Simulation summary

With LDA, we obtain for an isolated sheet of 1T-hafnium diselenide (3-layer stack) a CBM depth below vacuum of 5.35 eV. Calculations on Bi at the Si position in wurtzite silicon carbide (substitution level 1/18) with PBE (remark: doubtful: the moment doesn't fit the electron count, so bands are partly filled on this k-mesh) yield a total magnetic moment per cell of 0.555 μ_B and a highest spin magnetic moment among all atomic sites of 0.055 μ_B. With PBEsol, we obtain for an isolated sheet of niobium diselenide (NbSe2) an E_vac − EF of 5.58 eV. With r2SCAN+D4, we obtain for Se at the I position (site 1 of 2) in 4H-cadmium iodide (substitution level 1/16) (remark: doubtful) a total magnetic moment per cell of 1 μ_B. Calculations on a sheet of GeBi2Te4 (space group R-3m) (2 layers) with optB88-vdW yield an ionisation energy of 5.18 eV. With rev-vdW-DF2, we obtain for an isolated sheet of In2TeSe (space group C2/m) (2-layer stack) a cleavage energy Ecl of 0.39 J/m^2. Calculations on the (1 0 0) facet of chromium tantalate (CrTaO4) (space group Cmmm) (9.7 Å thin film) with PBEsol yield a DOS near EF (about ±0.2 eV) of 0.400 states/eV per atom, a spin polarisation in the vicinity of the Fermi level of 69.24 % and a highest spin magnetic moment among all atomic sites of 2.390 μ_B. Experiment gives Ag (phase not stated) a work function of 4.64 eV (one particular crystal face). With PBEsol, we obtain for the (10-11) facet of silver (Ag) (space group R-3m) (4.9 Å thin film) an E_vac − EF of 4.64 eV. With LDA, we obtain for S substituting for Se (next to 1 Hf and 2 Ta) in a sheet of HfTaPtSe6 (1 in 18) a cell length a of 3.584 Å, a lattice constant b of 18.19 Å, a thickness t measured between outermost atomic centres of 3.330 Å, an average of the 3 shortest interatomic distances from the doping site of 2.448 Å and a relative variation of the area per atom of -0.258 %. With r2SCAN, we obtain for an intermetallic MoCo3(1 1 1) slab (space group Pm-3m) (8.2 Å thin film) (remark: doubtful: it includes the strain energy of another functional's geometry) a surface energy of 2.53 J/m^2. Calculations on a neutral Si vacancy defect (next to 6 Ni and 3 Pd) in palladium nickel silicide PdNiSi (space group P31m) (27-site supercell, all Δμ = 0 relative to the elemental phases) with MACE-MPA-0 (machine-learned potential) yield an E_form of 2.93 eV. In the lab, ScNbO4 (P2/c) shows a band gap of 4.8 eV (monoclinic wolframite-type, powder, UV-vis diffuse reflectance). With r2SCAN, we obtain for wolframite-type ScNbO4 (space group P2/c) a calculated energy band gap of 3.98 eV.